First-principles data

According to GGA-PBEsol, a two-dimensional structure of GeBi₂Te₄ (at an in-plane biaxial strain of +1%) has an a-axis length of 4.306 angstrom and a vertical distance between the top and bottom atoms of 11.01 angstrom.
At the LDA level, a Sᵢ⁰ center in 2H-tin disulfide ((0001) biaxial strain ε = +1%, 27-atom cell, Sn-rich limit) shows an E_f of 2.06 eV.
At the PBE0@PBE level, a two-dimensional structure of indium monotelluride (InTe) in R3m, rhombohedral (2-layer-thick film) shows a calculated direct gap Eg,dir of 2.106 eV. When InTe (P63/mmc) is measured, the band gap is 1.8 eV (film, 2 layers, scanning tunnelling spectroscopy).
According to rev-vdW-DF2, a V_{N}⁰ center (site 2 of 2) in boron nitride (BN) in P6̄m2, hexagonal (boron-rich, 48 atoms/cell) has an E_f of 5.18 eV.
According to LDA, a neutral Cd vacancy in Rb2CdCl4 in I4/mmm (35-atom cell) has a net spin magnetisation per cell of 0.000 μB and a largest on-site spin moment of 0.000 μB.
At the GGA-PBE level, the (112̄0) face of LuHf₂Zr in P6̄m2, hexagonal (thickness t = 6.4 Å) shows an average DOS within approximately ±0.2 eV of the Fermi level of 1.168 states/eV per atom.
According to LDA, a (010) film of InPb (about 10 Å thick ({110} on the underlying cubic axes)) has a calculated energy band gap of 0.00 eV.
According to GGA-PBEsol, a Se_{Br} center in RbSn₂AsBr₂ in P6̄m2, hexagonal (site fraction 1/8) (remark: doubtful: the moment doesn't fit the electron count, so bands are partly filled on this k-mesh) has a net spin magnetisation per cell of 0.704 μB and a largest on-site spin moment of 0.040 μB.
At the MS2 level, the (10-10) surface of LiC6 in P6/mmm (11.2 Å film) shows an average DOS within approximately ±0.2 eV of the Fermi level of 0.260 states/eV per atom.
According to GGA-PBE, a V_{Si}⁰ center (site 1 of 3) in Ge₄Si₃C in P3m1, trigonal (32-atom cell, μi = μi(pure element)) has an E_f of 1.78 eV.
At the PBE+D3(BJ) level, a two-dimensional structure of Sb₂Se₂Te in R3m, rhombohedral (thickness 1 layer) shows an average nearest-neighbor distance of 2.904 angstrom, a vertical distance between the top and bottom atoms of 6.984 angstrom and an a-axis length of 4.082 angstrom.
According to r²SCAN, the (100) face of zirconium silicon sulfide (ZrSiS) in P4/nmm, tetragonal (thickness t = 7.0 Å) has a CBM depth below vacuum of 4.74 eV.
At the GGA-PBE level, the (112̄0) face of NbAl in P6̄m2, hexagonal (thickness t = 5.9 Å) shows a surface energy γ of 1.79 J/m^2.
According to GGA-PBE, Fe3CoNi8 in Pmmm has an a-axis length of 3.526 angstrom, a lattice parameter b of 3.573 angstrom and a unit-cell parameter c of 10.57 angstrom.
According to GGA-PBEsol, the (111) surface of L12 TaCo3 in Pm-3m (8.3 Å film) has an average nearest-neighbor distance of 2.473 angstrom, a slab thickness between the outermost nuclei of 6.093 angstrom and a shortest interatomic distance d_min of 2.469 angstrom.
According to r²SCAN, the (112̄0) face of CoPtSi₄ in R3̄m, rhombohedral (thickness t = 5.9 Å) has a vacuum work function of 4.96 eV.
According to GGA-PBEsol, a V_{Sb}⁰ center (site 3 of 4) in BaCaSb₄ in Pm, monoclinic (24-atom cell, μi = μi(pure element)) has an E_f of 0.83 eV.
At the LDA level, the (11-20) surface of Hg2Zn3S5 in R3m (7.8 Å film) (remark: doubtful: it includes the strain energy of another functional's geometry) shows a surface energy γ of 0.42 J/m^2.
At the PBE+D3(BJ) level, In₃GaSe₄ in P3m1, trigonal shows a cell volume per atom of 28.0 Å³/atom.
At the GGA-PBE level, Sc2CuAg in Fm-3m shows a formation energy from the elements of -0.27 eV/atom.
According to GGA-PBE, a neutral Pb vacancy in CsPbBr3 in I4/mcm (30-atom cell, from the pure elements) (remark: doubtful) has an E_f of 3.27 eV.
According to LDA, silver pertechnetate (AgTcO₄) in I4₁/a, tetragonal has a calculated energy band gap of 1.07 eV.
According to r2SCAN+rVV10, an Al_{Sn} center (site 2 of 2) in ZrSn₂SSe₅ in P3m1, trigonal (site fraction 1/8) (remark: doubtful) has a net spin magnetisation per cell of 0.000 μB and a largest on-site spin moment of 0.000 μB.
At the GGA-PBEsol level, the (11-20) surface of NaCrS2 in P-3m1 (7.0 Å film) shows a surface energy γ of 0.89 J/m^2.